K3Ta2NbO9 [Cmmm]; DFT-HSE06; theoretical widest DOS gap near the Fermi level EF 3.255 eV; theoretical E_LUMO − E_HOMO 3.255 eV
TlSnBr3 [R3c], Cs-on-Tl substitution (Cs_{Tl}), 1 of 6 replaced; DFT-HSE06; theoretical widest DOS gap near the Fermi level EF 1.850 eV; theoretical E_LUMO − E_HOMO 1.850 eV
barium copper tin sulfide [P3_121], Se-on-S substitution (Se_{S}) (site 1 of 2), 1 of 12 replaced; r2SCAN+D3(BJ); theoretical widest DOS gap near the Fermi level EF 0.782 eV; theoretical E_LUMO − E_HOMO 0.782 eV; vs experimental value: undoped BaCu2SnS4 (P3121): band gap = 1.96 eV (powder, 295 K, diffuse reflectance)
Sn3PtS3Se5 [P3m1]; DFT-HSE06; theoretical widest DOS gap near the Fermi level EF 0.889 eV; theoretical E_LUMO − E_HOMO 0.889 eV
In4Al4PAs7 [R3m]; r2SCAN+D3(BJ); theoretical widest DOS gap near the Fermi level EF 1.021 eV; theoretical E_LUMO − E_HOMO 1.021 eV
GeSiN2O [Pmm2], P-on-N substitution (P_{N}) (next to 1 Ge and 2 Si), 1 of 16 replaced; r2SCAN+D3(BJ)-ATM (remark: doubtful: the cell isn't fully relaxed); theoretical widest DOS gap near the Fermi level EF 3.753 eV; theoretical E_LUMO − E_HOMO 3.753 eV
LaAgGeTe3 [P2_1/m], Br-on-Te substitution (Br_{Te}) (next to 3 Ge and 2 La), 1 of 12 replaced; DFT-r2SCAN; theoretical widest DOS gap near the Fermi level EF 1.157 eV; theoretical E_LUMO − E_HOMO 0.000 eV
Pb4SSeTe2 [P2/m], neutral Se-on-S antisite (Se_{S}), supercell of 32 atoms; DFT-HSE06; theoretical widest DOS gap near the Fermi level EF 0.995 eV; theoretical E_LUMO − E_HOMO 0.995 eV
MgCd3Te4 [I-42m]; DFT-HSE06; theoretical widest DOS gap near the Fermi level EF 1.984 eV; theoretical E_LUMO − E_HOMO 1.984 eV
lithium niobate-type zinc metagermanate, Re-on-Ge substitution (Re_{Ge}), 1 of 8 replaced; r2SCAN+D3(BJ)-ATM; theoretical widest DOS gap near the Fermi level EF 1.475 eV; theoretical E_LUMO − E_HOMO 0.866 eV
BaAg2SiSTe3 [P1]; DFT-HSE06; theoretical widest DOS gap near the Fermi level EF 1.267 eV; theoretical E_LUMO − E_HOMO 1.267 eV
Al2B3N5 [Imm2]; WC; theoretical widest DOS gap near the Fermi level EF 2.985 eV; theoretical E_LUMO − E_HOMO 2.985 eV
quartz (silicon(IV) oxide) [P3_221]; PBE0; theoretical widest DOS gap near the Fermi level EF 8.594 eV; theoretical E_LUMO − E_HOMO 8.594 eV; vs experimental value: band gap = 9.0 eV (quartz, approximate)
KLi2AcBi2 [P-3m1], Pd-on-Li substitution (Pd_{Li}), 1 of 8 replaced; MS-B86bl; theoretical widest DOS gap near the Fermi level EF 0.326 eV; theoretical E_LUMO − E_HOMO 0.000 eV
BeZn3S2Se2 [Cmm2], neutral Zn vacancy (site 2 of 2), 32-atom cell; r2SCAN+D3(BJ)-ATM (remark: doubtful: the moment doesn't fit the electron count, so bands are partly filled on this k-mesh); theoretical widest DOS gap near the Fermi level EF 2.707 eV; theoretical E_LUMO − E_HOMO 0.000 eV
Cd5Zn3S3Se5 [P3m1], Ga substituting for Cd (site 1 of 5), 5% Ga; DFT-HSE06; theoretical widest DOS gap near the Fermi level EF 1.159 eV; theoretical E_LUMO − E_HOMO 0.000 eV
Hf2SSe3, Te-on-Se substitution (Te_{Se}) (site 1 of 3) in a sheet, 1 of 18 replaced; DFT-PBEsol; theoretical widest DOS gap near the Fermi level EF 0.357 eV; theoretical E_LUMO − E_HOMO 0.357 eV
ZnGa2SnO6 [P-3m1], neutral Sn-on-Zn antisite, 40-atom cell; DFT-HSE06; theoretical widest DOS gap near the Fermi level EF 2.153 eV; theoretical E_LUMO − E_HOMO 0.000 eV
Ga6AlP3As4 [Cm], Pb-on-Ga substitution (Pb_{Ga}) (site 3 of 6), 1 of 18 replaced; DFT-HSE06; theoretical widest DOS gap near the Fermi level EF 1.132 eV; theoretical E_LUMO − E_HOMO 0.000 eV
K2CuBr3 [Pnma], I-on-Br substitution (I_{Br}) (site 1 of 3), 1 of 24 replaced; CAM-B3LYP; theoretical widest DOS gap near the Fermi level EF 6.685 eV; theoretical E_LUMO − E_HOMO 6.685 eV
Li2O [Pnma]; PBEsol+D3; theoretical widest DOS gap near the Fermi level EF 5.682 eV; theoretical E_LUMO − E_HOMO 5.682 eV; vs experimental value: Li2O (Fm-3m): band gap = 8.0 eV (single crystal)
HgZnSeTe [P-4m2], Cd-on-Zn substitution (Cd_{Zn}) (next to 4 Te), 1 of 8 replaced; DFT-HSE06; theoretical widest DOS gap near the Fermi level EF 0.690 eV; theoretical E_LUMO − E_HOMO 0.690 eV
orthorhombic copper zinc silicon selenide, Te-on-Cu substitution (Te_{Cu}), 1 of 8 replaced; DFT-r2SCAN; theoretical widest DOS gap near the Fermi level EF 0.846 eV; theoretical E_LUMO − E_HOMO 0.000 eV; vs experimental value: undoped Cu2ZnSiSe4 (orthorhombic, wurtzite-derived, Pmn21): band gap = 2.2 eV
GaAl3N3P [Amm2]; DFT-HSE06; theoretical widest DOS gap near the Fermi level EF 0.335 eV; theoretical E_LUMO − E_HOMO 0.335 eV